Calculated properties

[PBEsol] Hf3Ge2 (100) (P4/mbm), 3.5 Å slab: electron work function = 3.96 eV
[HSE06] MgSn2Ge3O6, sheet (remark: doubtful): ionisation energy = 5.96 eV
[WC] Fe2CoNi (100) (Pmma), 3.5 Å slab: magnetic moment = 2.04 Bohr magnetons per atom
[PBE] Al2PAs (010) (Cm), 6.0 Å slab: calculated lowest direct bandgap = 0.372 eV
[PBEsol] MnFeCo (100) (Fmm2), 6.8 Å slab (remark: doubtful): surface energy = 2.76 J/m^2
[revPBE] HfIr3, (111) thin film, slab thickness of about 9 Å: D(E) averaged from about 0.2 eV below to about 0.2 eV above E_F = 1.063 states/eV per atom
[PBE+U+D3(BJ)] Cu2InAlO4 (11-20) (P-3m1), 4.7 Å slab: conduction band minimum below the vacuum level = 4.25 eV
[LDA] InGaSb2 (P3m1) (remark: doubtful): second-order elastic constant C44 = 21.38 GPa, Hill-averaged Poisson ratio = 0.283, theoretical Vickers hardness (H_v, empirical model) = 3.798 GPa, longitudinal sound speed in the polycrystalline material = 3.792 km s⁻¹, speed of sound (shear waves, polycrystal) = 2.086 km s⁻¹, Debye temperature from elastic constants = 221.0 K
[PBEsol] Ba4Mg2In2SiGe3 (Fmm2): volume per atom = 30.1 Å^3/atom
[r2SCAN] Pb8TeSSe6 (P2/m): mean interatomic distance between sulfur and its 6 nearest neighbouring atoms = 3.054 Å, mean interatomic distance between tellurium and its 6 nearest neighbouring atoms = 3.188 Å
[CHGNet 0.3.0 (machine-learned potential)] fcc Ag: volume per atom = 18.0 Å^3/atom; vs expt.: volume = 17.06 Å³/atom (diffraction)
[PBE+D3(BJ)] InGaN2 (P3m1), In_Ga⁰, simulation box of 36 atoms: calculated maximum gap around the Fermi energy = 0.360 eV, calculated E_LUMO − E_HOMO = 0.360 eV; vs expt.: In0.5Ga0.5N (alloy, wurtzite, P63mc): band gap = 1.75 eV (film, 295 K, optical absorption)
[vdW-DF2] NbWS3Se (C2/m) (remark: doubtful): D(E) averaged from about 0.4 eV below to about 0.4 eV above E_F = 0.475 states/eV per atom
[r2SCAN] RhPb2 (101) (I4/mcm), 8.8 Å slab: electron work function = 4.04 eV
[PBEsol] V2N (110) (I41/amd), 5.6 Å slab: D(E) averaged from about 0.2 eV below to about 0.2 eV above E_F = 1.054 states/eV per atom
[PBE] LiPd7 (Fm-3m), Cu_Li, on 1 of 4 sublattice sites (remark: doubtful): D(E) averaged from about 0.4 eV below to about 0.4 eV above E_F = 1.192 states/eV per atom
[PET-OMat-S (machine-learned potential)] GdNi5 (P6/mmm): E_f = -0.30 eV/atom; vs expt.: formation enthalpy = -165 kJ/mol, or -0.285 eV/atom (powder, direct synthesis calorimetry)
[vdW-DF-cx] hexagonal Y2O2S (P-3m1), (11-20) surface, 3.8 Å film (remark: doubtful: it includes the strain energy of another functional's geometry): surface energy = 1.39 J/m^2
[revPBE] Ta2BP (11-20) (R-3m), 5.0 Å slab (remark: doubtful: it includes the strain energy of another functional's geometry): surface energy = 2.36 J/m^2
[LDA] rock-salt TiC (Fm-3m): D(E) averaged from about 0.4 eV below to about 0.4 eV above E_F = 0.159 states/eV per atom
[PBE0@PBE] β-NaFeO2-type MgSiN2 (100), 13.2 Å slab: calculated lowest direct bandgap = 4.395 eV; vs expt.: MgSiN2 (Pna21): smallest direct gap = 6.35 eV (film, optical transmittance)
[PBE] D023 HfAl3 (100), 6.0 Å slab: electron work function = 4.34 eV
[LAK] CdMgSSe (R3m), (11-20) surface, 8.4 Å film: ionisation energy = 6.57 eV
[r2SCAN] RbLaS2 (R-3m), Se_S, on 1 of 14 sublattice sites: unit-cell parameter a = 4.328 Å, c-axis lattice parameter = 23.04 Å, average nearest-neighbor distance at the 3-coordinate dopant site = 3.029 Å, volumetric strain based on volume per atom = 0.808 %
[PET-OMAD-S (machine-learned potential)] Ge5Si2C (P3m1): volume per atom = 19.1 Å^3/atom
[PET-OMat-S (machine-learned potential)] Ti2SiGe3 (C2): volume per atom = 15.7 Å^3/atom
[PBEsol] TiSn3O8 (P3m1): volume per atom = 27.6 Å^3/atom
[r2SCAN] W2MoGe2Si4 (Fmm2): volume per atom = 14.0 Å^3/atom
[LDA] Ga6As2PSb3 (P31m): D(E) averaged from about 0.4 eV below to about 0.4 eV above E_F = 0.049 states/eV per atom, alloy formation enthalpy from the P3m1 parent compounds Ga2AsSb and Ga2PSb = -1.764 meV/atom
[PW91] Si2SnGe (P-4m2): ω_max(Γ) of the simulation cell = 367.8 cm-1
[PBE] MoW5 (010) (Cmmm), 13.5 Å slab: calculated bandgap = 0.00 eV
[PBEsol] Cr2IBr5, two-dimensional crystal: maximum site-projected spin moment = 2.751 μ_B